Simulation summary

PBEsol run on barium nickel germanide BaNiGe₂ (R-3m) finished: formation energy per atom = -0.53 eV/atom
PBEsol+DMFT run on Fe-Pt-Ni compound Fe₂PtNi₃ (P4/mmm), under biaxial strain of -0.8% in the (001) plane finished: largest long-lived d-shell local moment in the paramagnetic state = 2.299 μ_B, instantaneous d-shell moment (maximum over sites) = 2.633 μ_B
PBEsol+D3(BJ) run on CB₄Cl₆O (R3m), shear strain of +1.5% between the [0001] and [11-20] directions (remark: doubtful) finished: directionally averaged hole effective mass (harmonic mean) = 4.220 m0
optPBE-vdW run on neodymium nickel oxide NdNiO₂ (P4/mmm) finished: electronic DOS in a window of about ±0.2 eV centered on the Fermi energy = 1.868 states/eV per atom, mean magnitude of the group velocity on the Fermi surface = 0.869 10⁵ m/s, spin polarisation near the Fermi level = 83.34 %, maximum local spin moment = 3.020 μ_B
GFN1-xTB (tight binding) run on rocksalt GaAs finished: volume per atom = 19.7 Å³/atom [measured: GaAs (F-43m): volume = 22.59 Å³/atom (diffraction)]
r²SCAN run on Mn-Fe-Co-Ni compound Mn₃Fe₃Co₂Ni₄ (P2/m) finished: magnetization M = 2.16 Bohr magnetons per atom
LDA run on Mg₂Sn₂P₃As (C2) finished: calculated E_g^dir = 1.085 eV
PBEsol+D3 run on C4H4Cl2 (P-1), at 6 GPa (remark: doubtful) finished: directionally averaged hole effective mass (harmonic mean) = 1.796 m0
HSE06 run on magnesium yttrium nitride Mg₂Y₆N (Fm-3m), under biaxial strain of -0.8% in the (001) plane finished: calculated E_g = 0.00 eV
PBEsol run on Zr-Mn-Ga compound ZrMn₂Ga₃ (P4/mmm) finished: ρ = 7.729 g/cm3, mean nearest-neighbour (NN) spacing = 2.628 angstrom, cell length a = 3.146 angstrom, lattice constant c = 8.904 angstrom, mean first-shell distance at the Ga site = 2.815 angstrom
r²SCAN run on Nb-Al compound Nb₃Al (P4/mmm) (remark: doubtful) finished: mean magnitude of the group velocity on the Fermi surface = 3.497 10⁵ m/s
r²SCAN run on gold copper iron oxide AuCuFe₂O₄ (P-6m2), under biaxial strain of -2.4% in the (0001) plane (remark: doubtful) finished: strain energy per atom = 11.79 meV atom⁻¹
HSE06+D3 run on C10H5Cl2NO2 (P-1), at 3 GPa finished: calculated E_g^dir = 3.647 eV
MS0 run on Ag₃PO₄ (P-43m) finished: formation energy per atom = -1.11 eV/atom [measured: Ag3PO4 (P-43n): formation enthalpy = -988.31 kJ/mol]
PBEsol run on Cr-Mg compound CrMg₃ (I4/mmm) finished: magnetization M = 0.98 Bohr magnetons per atom
rVV10 run on C₉H₅N (P-1), under biaxial strain of -1.5% in the (010) plane (remark: doubtful) finished: directionally averaged hole effective mass (harmonic mean) = 2.956 m0